Calculated properties

## ordered Hf$_{0.5}$Zr$_{0.5}$O$_2$ (space group P2$_1$/m), (010) slab, 3.6 Å film
DFT-LDA results
electron affinity: 2.90 eV

## Ge$_4$SnSiN$_8$ (space group R3m)
DFT-LDA results
energy of mixing from Ge2SiN4 and Ge2SnN4 in the R3m structure: 61.93 meV/atom

## ZrO2 (space group Pca21), (100) surface, 10.5 Å film
r²SCAN results
remark: doubtful: it includes the strain energy of another functional's geometry
surface energy: 1.45 J/m2
lab value: ZrO2 (monoclinic, P21/c): mean surface energy = 1.9 J/m² (surface enthalpy, derived from experimental data)

## WMoSe2Te2 (space group Pm), sheet, 1 layer
optB88-vdW results
calculated smallest direct gap: 1.307 eV

## rutile CrO$_2$
GGA-PBEsol results
lattice constant a: 4.397 Å
lattice constant c: 2.890 Å
lab value: a = 4.42 Å (rutile)

## InTe, two-dimensional (2D) nanosheet
HSE results
ionization energy: 5.86 eV

## ordered Zr$_{0.5}$Ti$_{0.5}$Sn (space group Pmn2$_1$)
GGA-PBEsol results
density of states within about 0.4 eV of the Fermi level: 0.533 states/eV per atom

## BiSb$_3$S$_2$Te$_4$ (space group P1), neutral Te antisite on the S site (3-fold site), 30-atom cell, from the pure elements
MACE-MPA-0 (machine-learned potential) results
remark: doubtful: it relaxed to a cell whose proportions differ from the given one's by over 8%
defect formation energy: 0.08 eV

## Sc2In2AlGaN6 (space group Cm)
mBJ results
calculated band gap: 2.91 eV

## ordered In$_{0.75}$Ga$_{0.25}$P (space group P$\bar{4}$m2), neutral missing P atom (next to 4 In), under +1.6% of biaxial strain in the (001) plane (on the ordered crystal's own axes), 32-atom cell
PBEsol+D3 results
calculated widest gap near the Fermi level: 0.583 eV
calculated gap between filled and empty levels: 0.000 eV
lab value: In0.75Ga0.25P (P63mc): band gap = 1.6 eV (nanostructure, 10 K, photoluminescence assigned to band-to-band emission)

## delta-GaSe (space group P63mc), sheet, 2 layers
HSE06@PBE results
ionization energy: 5.86 eV
lab value: GaSe (P-6m2): ionisation energy = 5.4 eV (ultraviolet photoemission in ultrahigh vacuum)

## KTiSe$_2$ (space group R3m), (11$\bar{2}$0) slab, 3.7 Å film
DFT-LDA results
electron affinity: 3.43 eV